formula; space group; system; method; result; lab value
face-centered cubic Li; -; -; DFT-PBEsol; "mass per unit volume 0.573 g/cm³; mean distance to the closest neighbouring atom 3.052 Å; a-axis lattice constant 4.316 Å; mean bond length between the Li site and its 12 nearest neighbours 3.052 Å"; density 0.5445 g/cm³ (ccp, 78 K), a = 4.379 Å (β, fcc)
cubic NiRh3Al4; Im-3m; -; DFT-PBEsol; "mass per unit volume 7.663 g/cm³; mean distance to the closest neighbouring atom 2.557 Å; a-axis lattice constant 5.906 Å; average distance between Ni and its 8 nearest neighbours 2.557 Å; average distance between Rh and its 8 nearest neighbours 2.557 Å"; -
tetragonal TiNb2Ru3; P4/mmm; -; DFT-r2SCAN; "mass per unit volume 9.719 g/cm³; mean distance to the closest neighbouring atom 2.693 Å; a-axis lattice constant 3.070 Å; lattice parameter c 9.733 Å; mean bond length between the Nb site and its 14 nearest neighbours 2.912 Å"; -
tetragonal RuCuTi2; P4/mmm; -; DFT-PBEsol; "mass per unit volume 7.697 g/cm³; mean distance to the closest neighbouring atom 2.630 Å; a-axis lattice constant 3.054 Å; lattice parameter c 6.021 Å; mean bond length between the Ti site and its 14 nearest neighbours 2.807 Å"; -
cubic TaTiMo2; Fm-3m; -; DFT-PBEsol; "mass per unit volume 11.03 g/cm³; mean distance to the closest neighbouring atom 2.740 Å; a-axis lattice constant 6.327 Å; mean bond length between the Ti site and its 8 nearest neighbours 2.740 Å"; -
rock-salt HfC; -; under uniaxial strain of -3% in the [001] direction; DFT-PBEsol; "mass per unit volume 13.21 g/cm³; mean distance to the closest neighbouring atom 2.234 Å; d_min(C–first shell) 2.234 Å; distance from C to its farthest first-shell neighbor 2.315 Å; average strain perpendicular to the loading direction 0.511 %"; unstrained HfC (Fm-3m): density 12.6 g/cm³ (theoretical density)
AlB2-type HfB2; P6/mmm; -; DFT-PBEsol; "mass per unit volume 11.38 g/cm³; mean distance to the closest neighbouring atom 2.036 Å; a-axis lattice constant 3.127 Å; lattice parameter c 3.448 Å; mean bond length between the Hf site and its 12 nearest neighbours 2.496 Å"; density 11.01 g/cm³, a = 3.142, c = 3.476 Å
tetragonal TaAl3; P4/mmm; -; DFT-PBEsol; "mass per unit volume 6.617 g/cm³; mean distance to the closest neighbouring atom 2.782 Å; a-axis lattice constant 2.782 Å; lattice parameter c 8.491 Å; mean bond length between the Al site and its 8 nearest neighbours 2.834 Å"; TaAl3 (I4/mmm): density 6.889 g/cm³ (X-ray)
rock-salt RbH; -; -; DFT-PBEsol; "mass per unit volume 2.760 g/cm³; mean distance to the closest neighbouring atom 2.963 Å; a-axis lattice constant 5.926 Å; mean bond length between the H site and its 6 nearest neighbours 2.963 Å"; density 2.6 g/cm³ (rock salt, direct determination), a = 6.05 Å (powder, 300 K)
ZrSiC2; R3m; -; DFT-r2SCAN; "mass per unit volume 4.456 g/cm³; mean distance to the closest neighbouring atom 1.973 Å; a-axis lattice constant 3.309 Å; lattice parameter c 16.90 Å; mean bond length between the Zr site and its 4 nearest neighbours 2.153 Å"; -
cubic CoCuIn2; Fm-3m; -; DFT-PBEsol; "mass per unit volume 9.540 g/cm³; mean distance to the closest neighbouring atom 2.710 Å; a-axis lattice constant 6.259 Å; mean bond length between the In site and its 8 nearest neighbours 2.710 Å"; -
hexagonal TaC; P-62m; -; DFT-r2SCAN; "mass per unit volume 13.22 g/cm³; mean distance to the closest neighbouring atom 2.162 Å; a-axis lattice constant 5.291 Å; lattice parameter c 2.998 Å; mean bond length between the C site and its 5 nearest neighbours 2.187 Å"; TaC (fcc, Fm-3m): density 14.5 g/cm³